DFT results

B20 CoGe, ISPIN = 1; r2SCAN; calculated band gap: 0.00 eV [expt.: CoGe (P213): band gap = 0 eV (metallic, no gap)]
Ta2Ru (I4/mmm), (105) surface; r2SCAN; work function: 4.05 eV
CaNi2Si2 (I4/mmm), (103) surface, no spin; r2SCAN; surface energy: 1.28 J/m²
Mn$_{3}$SiTi$_{2}$ (No. 194), (11$\bar{2}$2) slab; r2SCAN; surface energy: 2.16 J/m²
CsTbZnSe3 (Cmcm); r2SCAN+rVV10; binding energy of a hydrogen-like acceptor: 175.3 meV; orbital radius of a hydrogen-like acceptor: 4.2 Å; static permittivity that screens a point charge: 10.3
O$_{9}$S$_{2}$W (No. 14); r2SCAN+rVV10; volume: 13.4 Å³ per atom [expt.: volume = 13.77 Å³/atom (153 K, diffraction)]
Al$_{2}$Fe$_{3}$Si$_{3}$ (No. 2); r2SCAN; volume: 12.0 Å³ per atom [expt.: volume = 12.54 Å³/atom (293 K, diffraction)]
CCd$_{8}$Cu$_{16}$S$_{8}$Se$_{24}$Si$_{7}$ (No. 8), (110) slab; r2SCAN; surface energy: 0.49 J/m²
Al$_{4}$Gd (No. 74); r2SCAN; net magnetic moment: 0.00 μB per atom
pyrite-type MgSe$_{2}$; r2SCAN; electronic permittivity by r2SCAN: 6.48
O$_{6}$ScY$_{3}$ (No. 206); r2SCAN+rVV10; density: 4.82 g/cm³; energy above competing phases: 29 meV/atom; cohesive energy: 7.33 eV/atom
CdMgTe$_{4}$Zn$_{2}$ (No. 121); DD-RSH-CAM with spin-orbit coupling; calculated excess of the least direct gap over the band gap by DD-RSH-CAM: 0.00 eV